DFT results

1. BaPbHf2O6 [P4/mmm]: vdW-DF-cx (remark: doubtful) electron effective mass m* 0.85 m₀
2. palladium dibromide (PdBr2) [C2/c], shear strain of +2.4% between the [001] and [010] directions: PBE+D3(BJ) (remark: doubtful) static dielectric constant κ 7
3. Cu2Ni3Sn2 [Cm], +2.4% (100) biaxial strain, out-of-plane dimension fixed: PET-OMAD-S (machine-learned potential) E_strained − E_unstrained 14.44 meV per atom, direction-averaged in-plane stress σ_ip (positive for tension) 6.182 GPa
4. LiRuIn2 [Fm-3m]: DFT-PBE lattice parameter a 6.522 Å, mass per unit volume 8.083 g/cm³, average nearest-neighbour interatomic distance 2.824 Å; vs experimental value: a = 6.439 Å (diffraction)
5. MgGe2HfO5 [P3m1]: DFT-PBE (remark: doubtful: it includes the strain energy of another functional's geometry) E_f -1.9 eV/atom
6. Li2SnMoO6 [R-3], -4.5% equibiaxial strain in (0001): DFT (LDA) (remark: without LO-TO splitting) highest optical phonon frequency at Γ 872 1/cm
7. ordered Sb2S0.5Te2.5 [Pm]: PBE+D3(BJ) lattice parameter a 7.280 Å, cell parameter along the b axis 4.209 Å, cell parameter along the c axis 10.17 Å, mass per unit volume 6.339 g/cm³, average nearest-neighbour interatomic distance 2.913 Å, angle between the a and c axes of the conventional cell 103.4 degrees
8. wurtzite GaN [P63mc], +1% biaxial strain in the (0001) plane: PET-MAD-S 1.6 (machine-learned potential) E_strained − E_unstrained 2.892 meV per atom, direction-averaged in-plane stress σ_ip (positive for tension) 4.074 GPa
9. ordered Si0.5Sn0.5 [Imm2], -1.2% equibiaxial strain in (001): DFT (LDA) volume 25 Å³/atom
10. AgNbP2 [R-3m]: PW91 DOS within ~0.2 eV of E_F 0.369 states/eV per atom, mean Fermi speed 3.528 10⁵ m/s
11. Mg3Cu5O8 [Pm]: DFT-PBE DOS within ~0.4 eV of E_F 0.718 states/eV per atom, spin polarisation of the electronic states near the Fermi level -15.14 %, highest spin moment of any atom 0.387 Bohr magnetons
12. Na2TaNbO6 [R3], +1.5% equibiaxial strain in (0001): DFT-PBE volume 13 Å³/atom
13. scandium aluminate (ScAlO3) [I4/mcm], under 12 GPa pressure: DFT-PBEsol volume change -5.070 %
14. InGa2AlAs4 [P-4m2], uniaxial [100] strain of -1.2%: DFT-PBEsol min. optical phonon freq. at Γ (imag. as negative) 50.42 1/cm
15. CrFeCo2N4 [Cm], -1.5% (001) biaxial strain, out-of-plane dimension fixed: DFT (LDA) DOS within ~0.2 eV of E_F 0.697 states/eV per atom
16. Sn3Ge3Si6N16 [P1], -2.25% biaxial strain in the (010) plane, other dimensions held: DFT (LDA) calculated E_gap 2.9 eV